Calculated properties

Formula  Symmetry  System  Functional  Remark  Result  experiment
YSc2N3  I4/mmm  -  BLYP  -  C33 319.7 GPa; C44 140.3 GPa; Poisson's ratio (Voigt–Reuss–Hill average) 0.195; longitudinal sound speed in the polycrystalline material 8.507 km s⁻¹; speed of sound (shear waves, polycrystal) 5.235 km s⁻¹; Debye temperature ΘD from the average sound velocity 730.2 K  -
trigonal AsI3  No. 162  -  PBE+D3(BJ)  -  C33 19.43 GPa; C44 2.78 GPa; Poisson's ratio (Voigt–Reuss–Hill average) 0.267; longitudinal sound speed in the polycrystalline material 2.080 km s⁻¹; speed of sound (shear waves, polycrystal) 1.173 km s⁻¹; Debye temperature ΘD from the average sound velocity 117.0 K  -
trigonal AlAsIn2P2  No. 156  -  PBE  -  C33 121.8 GPa; C44 28.19 GPa  -
alpha-SnO  P4/nmm  -  LDA  -  C33 47.09 GPa; C44 30.85 GPa; Poisson's ratio (Voigt–Reuss–Hill average) 0.220  -
bct C  I4/mmm  -  r²SCAN  -  C33 1258 GPa; C44 474.8 GPa; Poisson's ratio (Voigt–Reuss–Hill average) 0.109; empirically predicted hardness HV 67.18 GPa; longitudinal sound speed in the polycrystalline material 17.38 km s⁻¹; speed of sound (shear waves, polycrystal) 11.51 km s⁻¹  C (diamond, Fd-3m): Poisson's ratio 0.07 (CVD), Vickers hardness 10000 kgf/mm², longitudinal speed of sound 18200 m/s, or 18.2 km/s (natural diamond), transverse speed of sound 12.8 km/s
NiAs-type RhTe  -  -  PBEsol  -  C33 239.6 GPa; C44 35.74 GPa  -
tetragonal O2Zr  -  -  r²SCAN  -  C33 310.2 GPa; C44 30.88 GPa; Poisson's ratio (Voigt–Reuss–Hill average) 0.329; longitudinal sound speed in the polycrystalline material 6.966 km s⁻¹; speed of sound (shear waves, polycrystal) 3.517 km s⁻¹; Debye temperature ΘD from the average sound velocity 523.2 K  Poisson's ratio 0.31 (tetragonal, TZP ceramic); O2Zr (phase not stated): longitudinal speed of sound 7020 m/s (ceramic, sample density 5.70 g/cm3), transverse speed of sound 3660 m/s (ceramic, sample density 5.70 g/cm3)
hexagonal BiLi3  No. 194  -  PBE  -  C33 65.14 GPa; C44 13.65 GPa; Poisson's ratio (Voigt–Reuss–Hill average) 0.178; longitudinal sound speed in the polycrystalline material 3.439 km s⁻¹; speed of sound (shear waves, polycrystal) 2.153 km s⁻¹; Debye temperature ΘD from the average sound velocity 255.3 K  -
1T-SSeSn  -  -  PBE+D3(BJ)  -  C33 31.66 GPa; C44 11.21 GPa  -
hexagonal CdS  No. 186  on the lattice of CdSe  PBE  -  C33 56.38 GPa; C44 16.18 GPa; Poisson's ratio (Voigt–Reuss–Hill average) 0.229; longitudinal sound speed in the polycrystalline material 3.571 km s⁻¹; speed of sound (shear waves, polycrystal) 2.116 km s⁻¹; Debye temperature ΘD from the average sound velocity 224.9 K  unstrained CdS (P63mc): Poisson's ratio 0.38, Debye temperature 215 K (from elastic constants, low-temperature limit, T = 0); unstrained CdS (hexagonal, P63mc): C33 93.8 GPa (single crystal, constant electric field); unstrained CdS (hexagonal, class 6mm, P63mc): transverse speed of sound 1800 m/s (piezoelectrically stiffened shear mode v4D); unstrained CdS (wurtzite, P63mc): C44 15.04 GPa, longitudinal speed of sound 4.24 km/s
hexagonal AsLi3  No. 194  -  PBE  -  C33 91.21 GPa; C44 21.31 GPa; Poisson's ratio (Voigt–Reuss–Hill average) 0.167; longitudinal sound speed in the polycrystalline material 5.522 km s⁻¹; speed of sound (shear waves, polycrystal) 3.492 km s⁻¹; Debye temperature ΘD from the average sound velocity 453.3 K  -
CdI2-type Cl2Mg  -  -  PBE+D3(BJ)  -  C33 22.17 GPa; C44 5.03 GPa; Poisson's ratio (Voigt–Reuss–Hill average) 0.257  -
wurtzite GaP  P63mc  -  LDA  -  C33 196.5 GPa; C44 42.35 GPa; Poisson's ratio (Voigt–Reuss–Hill average) 0.262; empirically predicted hardness HV 7.891 GPa; longitudinal sound speed in the polycrystalline material 6.231 km s⁻¹; speed of sound (shear waves, polycrystal) 3.541 km s⁻¹  GaP (F-43m): Poisson's ratio 0.31 (single crystal), longitudinal speed of sound 6.32 km/s (298 K), transverse speed of sound 3.75 km/s; GaP (sphalerite, F-43m): Vickers hardness 940 kgf/mm², or 9.22 GPa (50 g load, square pyramid)
trigonal MoSSe  No. 164  -  GFN1-xTB (tight binding)  doubtful: it relaxed to a cell whose proportions differ from the given one's by over 8%  C33 72.20 GPa; C44 6.62 GPa; Poisson's ratio (Voigt–Reuss–Hill average) 0.294  -
hexagonal AlP  No. 187  -  r²SCAN+rVV10  doubtful: it relaxed to a cell whose proportions differ from the given one's by over 8%  C33 18.73 GPa; C44 11.71 GPa; Poisson's ratio (Voigt–Reuss–Hill average) 0.312  -
hexagonal PtRu5  No. 187  -  PBE  -  C33 549.6 GPa; C44 125.2 GPa  -
tetragonal Bi2Ga2InP  No. 119  -  PBE  -  C33 59.06 GPa; C44 21.94 GPa  -
tetragonal In2LaSn  No. 123  -  r²SCAN  -  C33 83.53 GPa; C44 30.09 GPa; Poisson's ratio (Voigt–Reuss–Hill average) 0.290; longitudinal sound speed in the polycrystalline material 3.538 km s⁻¹; speed of sound (shear waves, polycrystal) 1.923 km s⁻¹; Debye temperature ΘD from the average sound velocity 212.2 K  -
chalcopyrite MgP2Si  -  -  PBEsol  -  C33 78.46 GPa; C44 50.04 GPa; Poisson's ratio (Voigt–Reuss–Hill average) 0.315; longitudinal sound speed in the polycrystalline material 7.188 km s⁻¹; speed of sound (shear waves, polycrystal) 3.739 km s⁻¹; Debye temperature ΘD from the average sound velocity 453.6 K  -
rhombohedral GeSe  R3m  -  r²SCAN  -  C33 24.04 GPa; C44 28.82 GPa; Poisson's ratio (Voigt–Reuss–Hill average) 0.225; longitudinal sound speed in the polycrystalline material 3.402 km s⁻¹; speed of sound (shear waves, polycrystal) 2.027 km s⁻¹; Debye temperature ΘD from the average sound velocity 232.5 K  -
1T-HfSe2  -  -  PBE+D3(BJ)  -  C33 46.32 GPa; C44 14.32 GPa; Poisson's ratio (Voigt–Reuss–Hill average) 0.204  -
hexagonal Na3Sb  P63/mmc  -  r²SCAN  -  C33 50.66 GPa; C44 9.36 GPa; Poisson's ratio (Voigt–Reuss–Hill average) 0.231; longitudinal sound speed in the polycrystalline material 3.824 km s⁻¹; speed of sound (shear waves, polycrystal) 2.261 km s⁻¹; Debye temperature ΘD from the average sound velocity 242.1 K  -
tetragonal LiNPb  No. 131  -  PBEsol  -  C33 118.8 GPa; C44 1.80 GPa  -
akimotoite (MgO3Si)  No. 148  -  PBE  -  C33 334.5 GPa; C44 91.51 GPa; Poisson's ratio (Voigt–Reuss–Hill average) 0.243; longitudinal sound speed in the polycrystalline material 9.675 km s⁻¹; speed of sound (shear waves, polycrystal) 5.640 km s⁻¹; Debye temperature ΘD from the average sound velocity 893.4 K  C33 382 GPa (ilmenite structure, 298 K), C44 106 GPa (ilmenite, single crystal), Poisson's ratio 0.24 (akimotoite), longitudinal speed of sound 10.1 km/s (akimotoite), transverse speed of sound 5.89 km/s (akimotoite), Debye temperature 943 K (from elastic constants, from the density and sound velocities measured by Weidner and Ito)